At the rVV10 level, Ti2HfMoSe8 (Cm) shows a calculated energy gap of 0.00 eV.
According to DFT (r2SCAN), Al1 Cr4 N3 (P6<sub>3</sub>/mmc, #194) has an E<sub>form</sub> of -0.56 eV/atom.
At the r2SCAN+rVV10 level, Se3 Te1 Ti2 (R3m, #160) shows a C44 of 9.40 GPa and a Poisson's ratio ν<sub>H</sub> in the Hill approximation of 0.274.
At the DFT-PBEsol level, Cr1 Hf4 N6 Nb1 (Amm2, #38) (remark: doubtful: two programs disagree under PBEsol) shows a mean atomic volume of 11.0 Å^3/atom.
At the DFT-PBEsol level, C2 P2 Ti3 V1 (P-6m2, #187) (ordered, space group P-6m2, 20% unlike pairs) shows a bulk elastic modulus of 211 GPa.
At the PET-OMat-S (machine-learned potential) level, Nb1 Pb6 V2 (C222, #21) shows a bulk elastic modulus of 40 GPa.
At the DFT-PBEsol level, Cu3 Ti1 Zr2 (P4/mmm, #123) shows a bulk elastic modulus of 134 GPa.
At the PET-OMat-S (machine-learned potential) level, Rb2SBr4 (I4/mmm) (+4.5% shear strain between [100] and [001]) shows an E<sub>strain</sub> of 1.000 meV per atom and a shear stress of 0.179 GPa.
At the PET-OMat-S (machine-learned potential) level, Ni1 Pd1 Si1 Y2 (Imm2, #44) shows a mean atomic volume of 19.2 Å^3/atom.
According to SOGGA, O7 Sc2 Sr3 (I4/mmm, #139) (-0.75% (001) biaxial strain) has an electronic density of states near the Fermi level (within about 0.4 eV) of 0.878 states/eV per atom, an E<sub>strain</sub> of 1.364 meV per atom and an avg. in-plane stress (+ = tension) of -1.875 GPa.
Experimentally, unstrained Bi4Se3 (R-3m) has a volume of 30.08 Å³/atom (diffraction). According to HSE06+D3(BJ), laitakarite (Bi4Se3) (R-3m) (-2.4% uniaxial strain along [0001]) has a mean atomic volume of 28.4 Å^3/atom.
According to SOGGA11, GdCuO2 (R-3m) has a bulk elastic modulus of 99 GPa.
In experiments on SrRuO3 (orthorhombic, Pnma) at ambient pressure, the density is 6.484 g/cm³. At the DFT (r2SCAN) level, tetragonal perovskite SRO (I4/mcm, #140) (P = 3 GPa) shows a cell length a of 5.492 Å, a lattice constant c of 7.958 Å, a density of 6.550 g/cm³, an avg. NN distance r<sub>NN</sub> of 2.091 Å, a minimum distance from Sr to its nearest neighbors of 2.547 Å and a first-shell Sr bond distance (max.) of 3.036 Å.
At the optPBE-vdW level, Co1 Fe14 Pb1 (Cmmm, #65) (remark: doubtful: it includes the strain energy of another functional's geometry) shows an E<sub>form</sub> of 0.17 eV/atom.
At the DFT (r2SCAN) level, N2 O5 Ti4 (I4cm, #108) (using the Zr<sub>4</sub>N<sub>2</sub>O<sub>5</sub> cell parameters) shows a conduction-band effective mass of 4.73 m_e.
According to hybrid DFT (HSE06), TaZnCd2In3 (C2/m) has an electronic density of states near the Fermi level (within about 0.2 eV) of 0.228 states/eV per atom.
At the DFT-PBEsol level, Ga1 Mg2 O6 V1 (R3, #146) shows a density of 4.425 g/cm³, an avg. NN distance r<sub>NN</sub> of 1.867 Å, a cell length a of 5.024 Å, a lattice constant c of 13.66 Å and a ⟨d⟩ from the Ga site to its 3 NNs of 1.875 Å.
According to DFT-PBEsol, Co8Mn3FeGa4 (Pm-3m) has a density of 9.017 g/cm³, an avg. NN distance r<sub>NN</sub> of 2.435 Å, a cell length a of 5.634 Å and a ⟨d⟩ from the Fe site to its 8 NNs of 2.431 Å.
At the DFT (r2SCAN) level, K3 Na3 Ni1 O6 Zn2 (P31m, #157) shows an E<sub>form</sub> of -1.05 eV/atom.
According to PET-OMAD-S (machine-learned potential), Pb3 S1 Sn3 Te5 (Cm, #8) has a bulk elastic modulus of 41 GPa.
At the PET-MAD-S 1.6 (machine-learned potential) level, Ag1 As1 Cu2 Te4 (I-42m, #121) (remark: without LO-TO splitting) shows a top zone-centre optical mode of 188 cm⁻¹.
According to DFT (r2SCAN), Fe<sub>2</sub>Si (diiron silicide) (P-3m1, #164) (uniaxially strained by -0.8% along [0001]) (remark: doubtful) has an electronic density of states near the Fermi level (within about 0.2 eV) of 0.354 states/eV per atom, a spin polarization near E<sub>F</sub> of 73.14 % and a maximum local spin moment of 2.760 μB.
At the PET-OMAD-S (machine-learned potential) level, O1 Sr2 Te1 (P4/nmm, #129) shows a bulk elastic modulus of 45 GPa.
At the rSCAN level, CrB-type niobium monoboride (+0.75% (001) biaxial strain) shows an electronic density of states near the Fermi level (within about 0.2 eV) of 0.239 states/eV per atom, a Fermi-surface average of v<sub>F</sub> of 5.974 10⁵ m/s, an E<sub>strain</sub> of 2.216 meV per atom and an avg. in-plane stress (+ = tension) of 4.207 GPa.